{"formula": "In3Al5P8", "sg": "R3m", "case": "S substituting for P (site 1 of 8), 1 in 24", "xc": "hybrid DFT (HSE06)", "calculated widest gap near the Fermi level [eV]": 1.692, "calculated gap between filled and empty levels [eV]": 0.000}
{"formula": "AlIn2N4Sc", "sg": "Amm2", "case": "Hf at the Sc position, substituted fraction x = 1/4", "xc": "vdW-DF3-opt1", "calculated widest gap near the Fermi level [eV]": 1.148, "calculated gap between filled and empty levels [eV]": 0.000}
{"formula": "CsPdRbSe2", "sg": "Imm2", "case": "neutral missing Rb atom, supercell size: 35 atoms", "xc": "AM05", "calculated widest gap near the Fermi level [eV]": 0.850, "calculated gap between filled and empty levels [eV]": 0.000}
{"formula": "YSc3Al2N6", "sg": "P2/m", "case": "neutral Sc vacancy (site 2 of 2), 24-atom cell", "xc": "MS1", "remark": "doubtful: the moment doesn't fit the electron count, so bands are partly filled on this k-mesh", "calculated widest gap near the Fermi level [eV]": 0.867, "calculated gap between filled and empty levels [eV]": 0.000}
{"formula": "BiNbO4", "sg": "C2/c", "case": "Sn at the Nb position, substituted fraction x = 1/4", "xc": "hybrid DFT (HSE06)", "calculated widest gap near the Fermi level [eV]": 3.513, "calculated gap between filled and empty levels [eV]": 0.000, "expt.": "undoped BiNbO4 (phase not stated): band gap = 2.6 eV"}
{"formula": "theta-Al2O3", "case": "Ge at the O position (site 2 of 3), substituted fraction x = 1/36", "xc": "AM05", "calculated widest gap near the Fermi level [eV]": 1.912, "calculated gap between filled and empty levels [eV]": 0.289, "expt.": "undoped Al2O3 (θ, C2/m): band gap = 7.4 eV"}
{"formula": "chalcopyrite GeMgP2", "case": "Ag at the Ge position, 12.5% Ag substitution", "xc": "DD-r2SCANH", "remark": "doubtful: the moment doesn't fit the electron count, so bands are partly filled on this k-mesh", "calculated widest gap near the Fermi level [eV]": 1.612, "calculated gap between filled and empty levels [eV]": 0.000, "net spin moment of the cell [μB]": 0.501, "largest spin moment on one atom [μB]": 0.056, "expt.": "undoped GeMgP2 (sphalerite, F-43m): band gap = 2.0 eV"}
{"formula": "O4SnSr2", "sg": "Cmce", "case": "Ba at the Sr position, substituted fraction x = 1/8", "xc": "hybrid DFT (HSE06)", "calculated widest gap near the Fermi level [eV]": 4.571, "calculated gap between filled and empty levels [eV]": 4.571, "expt.": "undoped O4SnSr2 (Cmce): optical gap = 4.6 eV (roughly, at an unstated temperature, by optical absorption)"}
{"formula": "alpha-O5V2", "xc": "vdW-DF3-opt1", "calculated widest gap near the Fermi level [eV]": 1.601, "calculated gap between filled and empty levels [eV]": 1.601, "expt.": "optical gap = 2.31 eV (powder, diffuse reflectance)"}
{"formula": "HgO2Sr", "sg": "R-3m", "case": "neutral missing Hg atom, supercell size: 28 atoms", "xc": "hybrid DFT (HSE06)", "remark": "doubtful", "calculated widest gap near the Fermi level [eV]": 2.483}
{"formula": "chalcopyrite AgGaSe2", "sg": "I-42d", "case": "Na at the Ga position, substituted fraction x = 1/10", "xc": "hybrid DFT (HSE06)", "calculated widest gap near the Fermi level [eV]": 1.352, "calculated gap between filled and empty levels [eV]": 0.000, "expt.": "undoped AgGaSe2 (I-42d): band gap = 1.81 eV (298 K, direct)"}
{"formula": "SZn", "sg": "Cm", "case": "Si at the Zn position (site 2 of 5), substituted fraction x = 1/15", "xc": "hybrid DFT (HSE06)", "calculated widest gap near the Fermi level [eV]": 1.860, "calculated gap between filled and empty levels [eV]": 1.860, "expt.": "undoped SZn (phase not stated): band gap = 3.7 eV (bulk)"}
{"formula": "GaN6Sc3Y2", "sg": "C2/m", "case": "neutral missing Sc atom (site 1 of 2), supercell size: 36 atoms", "xc": "hybrid DFT (HSE06)", "remark": "doubtful: the moment doesn't fit the electron count, so bands are partly filled on this k-mesh", "calculated widest gap near the Fermi level [eV]": 1.016, "calculated gap between filled and empty levels [eV]": 0.000, "net spin moment of the cell [μB]": 2.5, "largest spin moment on one atom [μB]": 0.417}
{"formula": "HfS3", "sg": "P21/m", "case": "Ru at the Hf position, substituted fraction x = 1/8", "xc": "HSE06+D3", "calculated widest gap near the Fermi level [eV]": 2.185, "calculated gap between filled and empty levels [eV]": 2.185, "expt.": "undoped HfS3 (ZrSe3 type, P21/m): optical gap = 1.95 eV (diffuse reflectance spectroscopy)"}
{"formula": "H3Sn2PCO3Cl2", "sg": "P-1", "case": "Si substituting for P, 1 in 4", "xc": "hybrid DFT (HSE06)", "calculated widest gap near the Fermi level [eV]": 2.720, "calculated gap between filled and empty levels [eV]": 1.367, "net spin moment of the cell [μB]": 1, "largest spin moment on one atom [μB]": 0.165}
{"formula": "AlGaIn4N6", "sg": "R3", "xc": "hybrid DFT (HSE06)", "calculated widest gap near the Fermi level [eV]": 1.512, "calculated gap between filled and empty levels [eV]": 1.512}